Computed values

compound & space group & system & theory & remark & result & observed \\
\hline
Mg$_2$O$_5$Te & Cmcm & - & DFT (LDA) & doubtful: it includes the strain energy of another functional's geometry & heat of formation -2.2 eV atom⁻¹ & - \\
GeRhTi & P$\bar{6}$2m & - & HSE12+SOC & - & calculated E$_g$ 0.0 eV & - \\
AsTi & P$\bar{6}$m2 & under biaxial strain of -2% in the (0001) plane & DFT-r2SCAN & - & calculated E$_g$ 0.0 eV & unstrained AsTi (P63/mmc): band gap 0 eV (metallic, no gap) \\
Ca$_2$N$_2$Ru & I4/mmm & - & DFT-r2SCAN & doubtful & density of electronic states g(E) within roughly 0.2 eV on either side of the Fermi level 0.403 states/eV per atom & - \\
TiSi2-type Ge$_2$Ti & - & -1.5% [001] uniaxial strain, lateral dimensions fixed & WC & - & density of electronic states g(E) within roughly 0.2 eV on either side of the Fermi level 0.352 states/eV per atom & - \\
BaMg$_2$O$_3$ & Immm & -2.25% biaxial strain parallel to (010), zero out-of-plane strain & DFT-PBEsol & - & average nearest-neighbor distance ⟨d$_{NN}$⟩ 2.112 Å; shortest Mg nearest-neighbour distance 1.975 Å; maximum distance from Mg to its first-shell neighbors 2.103 Å & - \\
AgInSe$_4$Zn$_2$ & I$\bar{4}$2m & - & vdW-DF3-opt2 & - & average electron effective mass 0.04 mₑ & - \\
AgBaCaCu & Amm2 & - & PET-OMAD-S (machine-learned potential) & - & Voigt–Reuss–Hill shear modulus 13.14 GPa; Hill Young's modulus E$_H$ 34.31 GPa; Poisson's ratio from the Hill-averaged bulk and shear moduli 0.305; longitudinal sound velocity v$_l$ (polycrystalline) 3.028 km s⁻¹; transverse sound velocity v$_t$ of the polycrystalline aggregate 1.602 km s⁻¹; Debye characteristic temperature from elastic data 175.0 K & - \\
Cd$_2$GaNaSe$_4$ & I$\bar{4}$ & - & DFT (LDA) & doubtful: it includes the strain energy of another functional's geometry & heat of formation -0.6 eV atom⁻¹ & - \\
Cu3Au-type Ir$_3$Zr & - & - & r2SCAN+rVV10 & - & heat of formation -0.8 eV atom⁻¹ & - \\
KN$_4$NaTiW & I$\bar{4}$ & - & DFT-r2SCAN & - & heat of formation -0.9 eV atom⁻¹ & - \\
full-Heusler Co$_2$ScSn & - & - & PET-OMat-S (machine-learned potential) & without LO-TO splitting & ω$_{max}$(Γ) 258 cm⁻¹ & - \\
L12 Ni3Fe & Pm-3m & -1% uniaxial strain along [110] & DFT-r2SCAN & without LO-TO splitting & ω$_{max}$(Γ) 298 cm⁻¹ & - \\
Se$_2$Ti$_3$ & I4/mmm & - & DFT (LDA) & - & density of electronic states g(E) within roughly 0.4 eV on either side of the Fermi level 0.641 states/eV per atom & - \\
Cs2SeCl4Br2 & I4/mmm & - & DFT-r2SCAN & - & cell volume per atom 33 Å³ per atom & - \\
Zn7S4Te3 & R3m & - & Stillinger-Weber (force field) & without LO-TO splitting & ω$_{max}$(Γ) 440 cm⁻¹ & - \\